Computed values

Formula & Symmetry & System & Theory & Result & lab value \\
\hline
kesterite copper zinc germanium sulfide & I$\bar{4}$, no. 82 & r2SCAN-optimized structure & an optimally tuned hybrid with spin-orbit coupling & computed lowest direct bandgap 2.00 eV & band gap 2.07 eV (300 K, optical transmission) \\
LuNiC2 & Amm2 & - & AM05 & average volume per atom 11.2 Å3/atom & - \\
Cl1 O3 Pb1 V1 & Pnma, no. 62 & - & GGA-PBEsol & average volume per atom 15.7 Å3/atom & - \\
monoclinic zinc tungstate & - & - & HSE06 & electronic dielectric constant 4.44 & - \\
CuSiO3·H2O & R-3 & - & LAK & B$_{0}$ 101 GPa & - \\
yttrium disilicide & P6/mmm, no. 191 & - & r²SCAN & average volume per atom 19.1 Å3/atom & volume 17.53 Å³/atom (diffraction) \\
Ni3Sn-type Sc$_{3}$In & - & - & HSEsol & magnetization M 0.42 Bohr magnetons per atom & saturation moment per atom 0.038 μB (approximate) \\
dolomite CaMg(CO3)2 & R-3 & - & r²SCANh & computed energy band gap 6.94 eV & - \\